| crystal | symmetry | method | calculated band gap [eV] | lab value |
|---|---|---|---|---|
| Hg2ZnMgSeTe3 | Pm, #6 | HSE06 hybrid DFT | 0.93 | - |
| delafossite CuScO2 | R-3m | TASK | 3.05 | optical gap 3.88 eV (3-layer polytype, powder, UV-vis absorption spectra) |
| PbTlGeO3F | P-6m2, #187 | r²SCAN0 | 4.19 | - |
| Ru6Co | R-3m, #166 | DFT (PBEsol) | 0.00 | - |